DFT results

compound	space group	measured	functional	result
MgY4Ga3 intermetallic	P4/mmm	-	AM05	D(E) averaged from about 0.2 eV below to about 0.2 eV above E_F 0.608 states/eV per atom
indium aluminum phosphide (InAlP2)	P3m1	Al0.5In0.5P (alloy, F-43m): smallest direct gap = 2.69 eV (film, 5 K)	GW (G₀W₀@r²SCAN)	computed smallest valence-to-conduction band gap at the same k-point 2.543 eV
Mo5Sn intermetallic	Cmmm	-	MACE-MPA-0 (machine-learned potential)	ΔE_f 0.16 eV atom⁻¹
ScTi2B4	Immm	-	BEEF-vdW	ΔE_f -0.81 eV atom⁻¹
Ti3WAl2 intermetallic	P-3m1	-	PET-MAD-S 1.6 (machine-learned potential)	atomic volume 15.9 Å³/atom
Pb2SnSeTe2	C2	-	DFT-r2SCAN	atomic volume 32.5 Å³/atom
Hf2S4Br3Cl	P1	-	r²SCAN+D3(BJ)	atomic volume 25.4 Å³/atom
indium gallium aluminum nitride (InGaAl6N8)	P3m1	-	DFT-PBEsol	softest optical mode frequency at q = 0 (negative if unstable) 62.58 1/cm